{"compound": "rhombohedral PtCoO2", "space_group": "R-3m, No. 166", "system": "shear strain of +2.25% between the [0001] and [11-20] directions", "method": "GAM", "DOS near EF (about ±0.2 eV) [states/eV per atom]": 0.272, "average band velocity magnitude at EF [10⁵ m/s]": 3.914, "strain-induced change in total energy [meV/atom]": 1.240, "shear stress component [GPa]": 1.661}
{"compound": "monoclinic K6Ag2IBr3", "space_group": "C2, No. 5", "method": "PBEsol", "lowest Γ-point phonon frequency excluding acoustic modes (imaginary reported as negative) [1/cm]": 29.79, "one-third of the trace of the high-frequency dielectric tensor": 3.489, "directionally averaged long-wavelength refractive index": 1.868}
{"compound": "Ti3Fe2Zn", "space_group": "P4/mmm", "system": "at 5 GPa", "method": "HSEsol", "lowest Γ-point phonon frequency excluding acoustic modes (imaginary reported as negative) [1/cm]": 122.3}
{"compound": "trigonal Pd2RhAl3", "space_group": "P-3m1, No. 164", "method": "HSE12", "calculated band-gap energy [eV]": 0.00}
{"compound": "tetragonal HfV2InC", "space_group": "P4/mmm, No. 123", "method": "HSE06", "DOS near EF (about ±0.4 eV) [states/eV per atom]": 0.530}
{"compound": "rhombohedral In", "space_group": "R-3m, No. 166", "observed": "In (I4/mmm): volume = 26.02 Å³/atom (diffraction)", "method": "PBEsol", "volume per atom [Å³/atom]": 32.2}
{"compound": "LaPdSn", "space_group": "P63/mmc", "method": "PET-MAD-S 1.6 (machine-learned potential)", "remark": "doubtful: it relaxed to a cell whose proportions differ from the given one's by over 8%", "Hill shear modulus [GPa]": 17.46, "E_Hill [GPa]": 48.16, "isotropic Poisson ratio (VRH)": 0.380, "polycrystalline longitudinal sound velocity [km s⁻¹]": 3.378, "speed of sound (shear waves, polycrystal) [km s⁻¹]": 1.489, "elastic Debye temperature θD [K]": 169.8}
{"compound": "tetragonal LaFeGe3", "space_group": "I4mm, No. 107", "method": "PBEsol+DMFT", "max. long-lived d moment (PM state) [μ_B]": 0.277, "instantaneous d-shell moment (maximum over sites) [μ_B]": 1.726, "mass enhancement m*/m": 1.280}
{"compound": "trigonal Na2H6PtO6", "space_group": "P-3, No. 147", "method": "r²SCAN+D3(BJ)", "formation energy per atom [eV/atom]": -1.22}
{"compound": "orthorhombic SnGeO4", "space_group": "Pmmm, No. 47", "system": "+1.5% [100] uniaxial strain", "method": "PBEsol", "lowest Γ-point phonon frequency excluding acoustic modes (imaginary reported as negative) [1/cm]": 90.56}
{"compound": "tetragonal RbLaF4", "space_group": "P4/mmm, No. 123", "observed": "RbLaF4 (Pnma): volume = 16.84 Å³/atom (295 K, diffraction)", "method": "TM", "volume per atom [Å³/atom]": 18.1}
{"compound": "hexagonal ZrPtGe", "space_group": "P-6m2, No. 187", "method": "HSE06", "calculated band-gap energy [eV]": 0.00}
{"compound": "Sc4AsN3", "space_group": "Pm-3m", "method": "r²SCAN", "remark": "doubtful: the cell and its end members may not have kept one structure", "enthalpy of mixing ΔH_mix from the Fm-3m end members ScN and ScAs [meV/atom]": 507.1}
{"compound": "InGa6P7", "space_group": "Imm2", "system": "+2.4% biaxial strain in the (001) plane, other dimensions held", "method": "PBEsol", "strain-induced change in total energy [meV/atom]": 13.12, "average in-plane normal stress (+ tensile, − compressive) [GPa]": 3.996}
{"compound": "orthorhombic MgRuAl", "space_group": "Pmmm, No. 47", "method": "LDA", "volume per atom [Å³/atom]": 17.6}
{"compound": "monoclinic PtPdSe4", "space_group": "C2/m, No. 12", "method": "r²SCAN+D3(BJ)-ATM", "DOS near EF (about ±0.2 eV) [states/eV per atom]": 0.300}
{"compound": "zinc-blende SiGe", "system": "under 4.5 GPa", "observed": "Si0.5Ge0.5 (alloy, amorphous): optical gap = 1.43 eV (film, hydrogenated a-Si,Ge:H, about 50 at.% Ge, magnetron sputtered, Tauc plot)", "method": "PBE0-1/3", "calculated band-gap energy [eV]": 2.14}
{"compound": "orthorhombic YSc2InN4", "space_group": "Pmm2, No. 25", "system": "+1% biaxial strain parallel to (010)", "method": "PBEsol on HSE06 bands+SOC", "μn (directional avg., T = 300 K) [cm2/V·s]": 317.9, "electron mobility (strain-plane average, 300 K) [cm2/V·s]": 417.7, "electron mobility perpendicular to the strained plane at 300 K [cm2/V·s]": 118.4, "isotropically averaged hole mobility (T = 300 K) [cm2/V·s]": 115.6, "mean in-plane hole mobility at 300 K (plane of strain) [cm2/V·s]": 49.80, "hole mobility μ⊥ at 300 K (perpendicular to the strain plane) [cm2/V·s]": 247.3}
{"compound": "monoclinic MgCd3S2TeSe", "space_group": "Cm, No. 8", "method": "PBEsol", "volume per atom [Å³/atom]": 27.2}
{"compound": "hexagonal-diamond Ge", "space_group": "P63/mmc, No. 194", "system": "+2.4% biaxial strain parallel to (11-20)", "observed": "unstrained Ge (Fd-3m): volume = 22.63 Å³/atom (298 K, diffraction)", "method": "r²SCAN", "volume per atom [Å³/atom]": 23.7}
{"compound": "rhombohedral MgZnC2N4", "space_group": "R-3m, No. 166", "system": "periodic 1/1 multilayer", "method": "PBEsol", "elastic stiffness coefficient c33 [GPa]": 397.1, "elastic stiffness coefficient c44 [GPa]": 5.65, "isotropic Poisson ratio (VRH)": 0.386}
{"compound": "trigonal Y2HfP3", "space_group": "P-3m1, No. 164", "method": "r²SCAN", "volume per atom [Å³/atom]": 20.9}
{"compound": "monoclinic AlB3Sb3As", "space_group": "Pm, No. 6", "method": "LDA", "DOS near EF (about ±0.4 eV) [states/eV per atom]": 0.108}
{"compound": "trigonal InGa5Bi6", "space_group": "P3m1, No. 156", "method": "LDA", "remark": "doubtful: it includes the strain energy of another functional's geometry", "formation energy per atom [eV/atom]": 0.05}